[DFT (r2SCAN)] Li₄PdHg₂Cd (R3m): shear modulus = 14 GPa, Young's modulus = 39 GPa
[DFT (PBEsol)] CaIrSb (F4̄3m): shear modulus = 32 GPa, Young's modulus = 87 GPa
[DFT (r2SCAN)] LuNiB₄ (Cmmm): shear modulus = 155.7 GPa, Young's modulus = 375 GPa
[DFT (r2SCAN)] Ba6CdSn3Nb2O18 (P-3m1): shear modulus = 84 GPa, Young's modulus = 211 GPa
[DFT (r2SCAN)] cubic BZO (Pm3̄m): shear modulus = 101 GPa, Young's modulus = 250 GPa [experiment: shear modulus = 103 GPa, Young's modulus = 240.5 GPa (polycrystal, 96% dense, 298 K)]
[DFT (r2SCAN)] YRh₄B₄ (P4₂/nmc): shear modulus = 100.5 GPa, Young's modulus = 265 GPa
[DFT (r2SCAN)] CaTb₂S₄ (I4̄2d), no spin: shear modulus = 40.3 GPa, Young's modulus = 102 GPa
[DFT (r2SCAN)] Lu₂NiBeB₈ (Amm2): shear modulus = 164.5 GPa, Young's modulus = 387 GPa